DFT results

With PBEsol, we obtain for neutral interstitial lithium in Mg₆NiO₈ (Fm-3m, no. 225) (60-atom cell) a M_tot per cell of 1 Bohr magnetons and a largest local magnetic moment (spin contribution) of 0.642 Bohr magnetons.
Calculations on WMo₆ (I4/mmm, no. 139) with HSE06 yield a N(E) within ~0.2 eV of EF of 0.396 states/eV per atom.
Calculations on a sheet of V₂Se₃ (C2/m, no. 12) (1 layer) with rev-vdW-DF2 yield an E_vac − EF of 5.13 eV.
With LDA, we obtain for a neutral aluminum-on-iridium antisite defect in IrCoNi₂Al₄ (I4mm, no. 107) (32-atom cell) a N(E) within ~0.4 eV of EF of 0.474 states/eV per atom.
With r2SCAN, we obtain for Y₄Si₅Ge (C2/m, no. 12) a mean separation ⟨d⟩ between germanium and its 8 closest neighbors of 2.894 Å and a mean separation ⟨d⟩ between silicon and its 8 closest neighbors of 2.840 Å.
Calculations on uranium diarsenide (P4/nmm, no. 129) with PBEsol yield a volume per atom of 20.2 A^3/atom. In the lab, it shows a volume of 21.15 Å³/atom (diffraction).
With HSE06, we obtain for the Mg₂Y₂Cu(110) surface (Ibam, no. 72) (11.5 Å film) a N(E) within ~0.2 eV of EF of 0.767 states/eV per atom.
With MGGAC, we obtain for the RuSeTe(100) surface (P2₁/c, no. 14) (12.3 Å film) an EA of 4.02 eV.
Calculations on HfZrCoNi (Amm2, no. 38) with HSE12s yield a N(E) within ~0.2 eV of EF of 0.637 states/eV per atom and an average vF of 3.419 10⁵ m/s.
Calculations on the Zr₅Ru₄Cu(110) surface (P4/mmm, no. 123) (9.1 Å film) with PBEsol yield a theoretical Eg of 0.00 eV.
Calculations on BaCuO₄ (P-1, no. 2) with GAM (remark: doubtful) yield an effective mass of electrons of 3.01 m0.
Calculations on the MgLa₂(110) surface (P4/mmm, no. 123) (10.6 Å film) with r2SCAN yield a N(E) within ~0.2 eV of EF of 1.297 states/eV per atom.